Calculated properties

tetragonal Cs2TiBr5I [I4mm], (100)-oriented surface, 3.8 Å film by DFT-r2SCAN -> E_vac − E_CBM 4.57 eV
CaBi2O4 [Fdd2], (010) surface, 8.9 Å film by DFT-HSE06 (remark: doubtful: it includes the strain energy of another functional's geometry) -> surface energy σ 0.38 J/m^2
KCdBiCl6 [P312], (11-20) surface, 3.5 Å film by MACE-MPA-0 (machine-learned potential) -> surface energy σ 0.18 J/m^2
monoclinic Ag2CdSnS3Se [Cm] by DFT-HSE06 -> 50th-percentile optical transition energy 6.235 eV
tetragonal ZrGaSe [P4/nmm], S atom occupying a Se lattice site, 1 in 8 by DFT-PBEsol -> substitution energy -0.40 eV
hexagonal Mo3RuN4 [P-6m2] by DFT-r2SCAN -> DOS within ~0.4 eV of EF 0.545 states/eV per atom
CdZnS2 [I-42d], (110) surface, 7.9 Å film by rMS-RPBEl (remark: doubtful: it includes the strain energy of another functional's geometry) -> surface energy σ 0.29 J/m^2
MgLa2Cu4Si3 [P-4m2], Hg substituting for Mg, 1 in 4 by DFT (LDA) (remark: doubtful: it includes the strain energy of another functional's geometry) -> substitution energy 0.00 eV
tetragonal Ti5RhSb2 [I4/mcm], (101)-oriented surface, 9.2 Å film by DFT-HSE06 -> calculated band gap 0.00 eV
monoclinic Y6LiCu11Sn3Ge9 [P2] by AM05 -> DOS within ~0.4 eV of EF 0.323 states/eV per atom
trigonal HfRhP [P31m], neutral P vacancy (next to 6 Hf and 3 Rh), 27-atom cell, from the pure elements by DFT-HSE06 (remark: doubtful: it includes the strain energy of another functional's geometry) -> ΔEf 4.42 eV
monoclinic Co2Pt [C2/m], (100)-oriented surface, 11.6 Å film by HSEsol -> calculated band gap 0.00 eV
orthorhombic CdHg2Zn2Se5 [Imm2], (010)-oriented surface, 8.3 Å film by HISS -> calculated minimum vertical band gap 1.973 eV
CsSbF4 [C2], (100) surface, 3.8 Å film by DFT-HSE06 -> calculated minimum vertical band gap 5.889 eV
Ni2Al5, film with its surfaces parallel to the (001) planes, about 10 Å thick by DFT (LDA) -> vacuum work function 4.62 eV
monoclinic NiCu2Sn4 [C2/m], (001)-oriented surface, 10.3 Å film by HSE12 (remark: doubtful: it includes the strain energy of another functional's geometry) -> surface energy σ 0.73 J/m^2
orthorhombic Mg14NiSn [Amm2], neutral native Sn interstitial, 32-atom cell by DFT-HSE06 -> DOS within ~0.4 eV of EF 0.342 states/eV per atom
CaBi2S4 [R-3m], sheet, 1 layer by rVV10 -> ionization potential (IP) 6.68 eV
trigonal LaYGa2Al2 [P-3m1] by DFT-PBEsol -> ΔHf -0.60 eV/atom
tetragonal Mg2Cd3S2Te3 [I-4m2] by DFT-r2SCAN -> average volume per atom 30.4 Å^3/atom
trigonal InSiTe3 [P-31m] by vdW-DF-cx -> average volume per atom 30.7 Å^3/atom
Nb3Ge [Cmcm] by DFT-HSE06 -> calculated band gap 0.00 eV [experiment: Nb3Ge (Pm-3n): band gap 0 eV (a metal, no gap)]
trigonal InAl3N2P2 [P3m1], Si atom occupying an Al lattice site (site 2 of 3), 1 in 12 by DFT-r2SCAN -> lattice constant a 3.517 Å, cell parameter along the c axis 12.04 Å, average nearest-neighbor distance at the 3-coordinate dopant site 1.870 Å, change in cell volume per atom -0.054 %
Sn3Se3S, sheet by N12-SX -> calculated largest energy gap near the Fermi level 0.700 eV, calculated electronic gap between occupied and empty levels 0.700 eV
orthorhombic HfZrGe2 [Pmc21], (010)-oriented surface, 5.3 Å film by DFT-PBEsol -> surface energy σ 2.26 J/m^2
monoclinic Cs4TeSe5 [Cm] by WC (remark: doubtful: it includes the strain energy of another functional's geometry) -> ΔHf -0.84 eV/atom
orthorhombic V2Ru2Ga [Cmcm], (110)-oriented surface, 11.9 Å film by DFT-r2SCAN -> vacuum work function 3.78 eV
hexagonal TaSnSe2 [P63/mmc], (11-20)-oriented surface, 6.8 Å film by DFT-PBEsol -> surface energy σ 0.96 J/m^2
orthorhombic LaRhSn2 [Cmcm], (100)-oriented surface, 6.8 Å film by DFT-PBEsol -> vacuum work function 3.66 eV
rhombohedral ScZn3InO6 [R3m], neutral O vacancy (site 4 of 6), 33-atom cell by DFT-HSE06 -> calculated largest energy gap near the Fermi level 1.178 eV, calculated electronic gap between occupied and empty levels 1.017 eV
NbWMo2 [Immm], (010) surface, 9.0 Å film by DFT-r2SCAN -> calculated band gap 0.00 eV
chalcopyrite AgInS2 [I-42d] by BEEF-vdW -> modulus of rigidity (Hill average) 14.03 GPa, modulus of elasticity (Hill average) 38.27 GPa, elastic modulus C11 58.14 GPa, elastic modulus C12 41.04 GPa, elastic modulus C13 41.81 GPa, elastic modulus C33 56.92 GPa